{"formula": "W₄S₇Se", "sg": "P3m1", "case": "-2% uniaxial strain parallel to [112̄0]", "xc": "GFN1-xTB (tight binding)", "remark": "doubtful: it relaxed to a cell whose proportions differ from the given one's by over 8%", "volume [Å³/atom]": 17.0}
{"formula": "B2 GaNi", "sg": "Pm-3m", "xc": "DFT-PBE", "volume [Å³/atom]": 12.4, "measured": "volume = 12.09 Å³/atom (diffraction)"}
{"formula": "wurtzite gallium mononitride", "case": "+2.4% uniaxial strain parallel to [11̄00]", "xc": "GFN1-xTB (tight binding)", "lowest optical phonon at the zone centre (negative if imaginary) [cm⁻¹]": 96.27}
{"formula": "Zr2HfSiO8", "sg": "I-4m2", "xc": "TASK", "calculated smallest direct gap [eV]": 5.661}
{"formula": "AgCo₇Ta₄", "sg": "C2/m", "xc": "EAM (force field)", "bulk modulus [GPa]": 184}
{"formula": "GaInPSb", "sg": "Pmm2", "case": "-2.4% isotropic strain within the (100) plane", "xc": "DFT-PBEsol", "volume [Å³/atom]": 26.0}
{"formula": "NiMo", "sg": "P-6m2", "case": "on the lattice of NiFe", "xc": "WC", "density of states within about 0.2 eV of the Fermi level [states/eV per atom]": 0.721, "mean Fermi velocity [10⁵ m/s]": 6.017, "largest spin moment on one atom [μB]": 0.000}
{"formula": "molybdenum(IV) telluride (MoTe₂)", "case": "2D form, uniaxial strain of +4.5% in the sheet plane, transverse to the shortest primitive vector, no Poisson relaxation", "xc": "PW91", "calculated band gap [eV]": 1.04}
{"formula": "SnCoAg₂O₄", "sg": "C2/m", "case": "antiferromagnetic order between adjacent (010) planes", "xc": "DFT (LDA)", "remark": "doubtful: it includes the strain energy of another functional's geometry", "energy relative to the ferromagnetic start [meV per Co atom]": 0.73}
{"formula": "Sn₂S₂SeTe", "sg": "P3m1", "case": "ordering with P3m1 symmetry, 30% of pairs unlike", "xc": "r2SCAN+rVV10", "remark": "doubtful: it includes the strain energy of another functional's geometry", "energy relative to the P3m1 order with 40% unlike pairs [meV/atom]": 0.832}
{"formula": "AlGaBSb₃", "sg": "Cm", "xc": "rev-vdW-DF2", "density [g/cm³]": 5.331, "mean distance to the nearest neighbour [Å]": 2.380, "lattice constant a [Å]": 17.91, "lattice constant b [Å]": 3.604, "lattice constant c [Å]": 9.215, "β of the conventional cell [°]": 97.92}
{"formula": "L12 Ir₃Ta", "xc": "DFT-r2SCAN", "calculated band gap [eV]": 0.00}
{"formula": "RbCs₅Br₆", "sg": "P2/m", "case": "-2.4% uniaxial strain parallel to [100]", "xc": "PET-OMAD-S+D3(BJ) (machine-learned potential)", "energy relative to the unstrained cell [meV/atom]": 1.948, "uniaxial stress, positive in tension [GPa]": -0.758}
{"formula": "TiHfSr₂O₆", "sg": "Pmm2", "case": "+1.5% isotropic strain within the (100) plane", "xc": "DFT-PBEsol", "volume [Å³/atom]": 13.2}
{"formula": "InGaTe2", "sg": "R3m", "xc": "PBE+D3(BJ)", "formation energy [eV/atom]": -0.27}
{"formula": "AlSc₅N₆", "sg": "C2/m", "case": "+2% biaxial (001) strain at constant perpendicular cell length", "xc": "DFT-PBE", "energy relative to the unstrained cell [meV/atom]": 13.17, "mean in-plane stress, positive in tension [GPa]": 9.391}
{"formula": "hcp copper", "sg": "P6₃/mmc", "case": "+1.6% isotropic strain within the (0001) plane", "xc": "LDA (VWN)", "calculated band gap [eV]": 0.00, "measured": "unstrained Cu (Fm-3m): band gap = 0 eV (a metal, no gap)"}
{"formula": "Cs2CuBiF6", "sg": "P4/mmm", "xc": "SevenNet-0 (machine-learned potential)", "bulk modulus [GPa]": 23}
{"formula": "Zn₃Mg₄O₇", "sg": "R3̄m", "case": "ordering with R3̄m symmetry, 14% of pairs unlike", "xc": "DFT-PBEsol", "density [g/cm³]": 5.051, "mean distance to the nearest neighbour [Å]": 2.114, "lattice constant a [Å]": 2.997, "lattice constant c [Å]": 51.38}
{"formula": "MoS3", "sg": "Imma", "xc": "vdW-DF-C09", "volume [Å³/atom]": 18.5}
{"formula": "CdHg₂Te₃", "sg": "C2", "case": "+2.4% biaxial (001) strain at constant perpendicular cell length", "xc": "DFT (LDA)", "energy relative to the unstrained cell [meV/atom]": 7.131, "mean in-plane stress, positive in tension [GPa]": 1.563}
{"formula": "AlYN₂", "sg": "P3m1", "xc": "DFT-PBEsol", "bulk modulus [GPa]": 140}
{"formula": "Al₂GaSrSi", "sg": "P3̄m1", "xc": "PET-MAD-S 1.6 (machine-learned potential)", "bulk modulus [GPa]": 54}
{"formula": "NiCoPd", "sg": "I4mm", "xc": "DFT-PBEsol", "formation energy [eV/atom]": 0.12}